Ga₂AlInAs₂Bi₂ in Pm, monoclinic | PBE+D3(BJ) | theoretical VBM–CBM gap 0.00 eV
rutile germanium oxide(001) surface, film thickness 8.7 Å | HSE06@PBE | theoretical VBM–CBM gap 2.04 eV; vs lab value: bulk GeO2 (rutile, P42/mnm): band gap 4.68 eV
alpha-quartz silicon dioxide(0001) surface, film thickness 5.5 Å | DFT-PBEsol | E_vac − E_VBM 8.34 eV; vs lab value: SiO2 (amorphous): ionisation energy 9.4 eV
C54-titanium disilicide(010) surface, film thickness 8.3 Å | DFT-PBE | mean nearest-neighbour distance 2.515 Å | geometric slab thickness excluding atomic radii 7.161 Å | closest atom–atom distance 2.501 Å
PbSn in R3̄m, rhombohedral, Ag atom occupying a Pb lattice site, 1/16 substitution | DFT-PBE (remark: doubtful: it includes the strain energy of another functional's geometry) | substitution energy -0.06 eV
Cu₂Al₃ in P1̄, triclinic, neutral Cu monovacancy, simulation box of 35 atoms | DFT-PBEsol | density of states within about 0.4 eV of the Fermi energy 0.336 states/eV per atom
Cu₂As(001) surface in P4/nmm, tetragonal, film thickness 5.9 Å | DFT-PBE | density of states within about 0.2 eV of the Fermi energy 0.464 states/eV per atom
CdCl2 in R-3m, sheet, 2 layers | HSE06@PBE | E_vac − E_VBM 8.95 eV
α-caesium lead iodide | DFT (r2SCAN) | cell parameter a 6.338 Å | ρ 4.702 g/cm^3 | mean nearest-neighbour distance 3.431 Å | mean bond length at the I site for 2-fold coordination 3.169 Å; vs lab value: a = 6.289 Å (cubic perovskite)
CdZnS₂ in P3m1, trigonal | PBE0@PBE | theoretical minimum direct band gap 3.193 eV
cubic perovskite cesium manganese trifluoride | AM05 | highest spin moment of any atom 4.572 Bohr magnetons; vs lab value: ordered moment 4.77 μB (for Mn, 10 K, neutron powder diffraction)
Zn₅S₃Se₂ in R3m, rhombohedral | PET-MAD-S 1.6 (machine-learned potential) | cell volume per atom 20.8 Å³/atom
In₂SeS in Cm, monoclinic | PBE+D3(BJ) | cell parameter a 20.50 Å | b lattice parameter 3.946 Å | lattice constant c 8.468 Å | ρ 5.138 g/cm^3 | mean nearest-neighbour distance 2.573 Å | angle β between the conventional lattice vectors a and c 105.3 °
V4GaS8 in F-43m, (001) surface, 9.6 Å film | DFT (r2SCAN) | net magnetization 0.38 μ_B/atom
InGaSSe in P6₃mc, hexagonal, isolated sheet, 1 monolayer | HSE06@PBE | theoretical minimum direct band gap 2.772 eV
PbSnSTe(112̄0) surface in R3m, rhombohedral, film thickness 8.8 Å | HSE06@PBE | theoretical VBM–CBM gap 1.43 eV
bcc potassium metal(111) surface, film thickness 16.8 Å | DFT-PBE | specific surface energy 0.13 J/m2; vs lab value: K (bcc, Im-3m): mean surface energy 0.149 J/m²
hexagonal graphite (carbon), isolated sheet, thickness of 2 layers | optB88-vdW | theoretical VBM–CBM gap 0.00 eV; vs lab value: C (P63/mmc): band gap 0.0 eV (film, 1 layer, electrical transport in field-effect transistors)
Y₂BNBr₂, O atom occupying a N lattice site in a sheet, 1/4 substitution | DFT-PBE | density of states within about 0.4 eV of the Fermi energy 0.264 states/eV per atom
Sc₂SeTe₂, isolated sheet | DFT-PBE | theoretical maximum bandgap in the neighbourhood of the Fermi energy 0.727 eV | theoretical HOMO-LUMO gap 0.727 eV
CrSi (chromium monosilicide) in P2₁3, cubic, (001) slab, film thickness 6.8 Å | DFT-PBEsol (remark: doubtful) | E_vac − EF 4.45 eV; vs lab value: CrSi (P213): work function 3.47 eV (298 K)
corundum-type indium sesquioxide(0001) surface in R3̄c, rhombohedral, film thickness 12.3 Å | rev-vdW-DF2 (remark: doubtful: it includes the strain energy of another functional's geometry) | specific surface energy 1.31 J/m2
LuB2, (11-20) film, about 10 Å thick, with Y for the outermost Lu | DFT (LDA) | density of states within about 0.2 eV of the Fermi energy 0.444 states/eV per atom
WAlN₂(112̄0) surface in P3m1, trigonal, film thickness 7.5 Å | vdW-DF-C09 | E_vac − EF 3.68 eV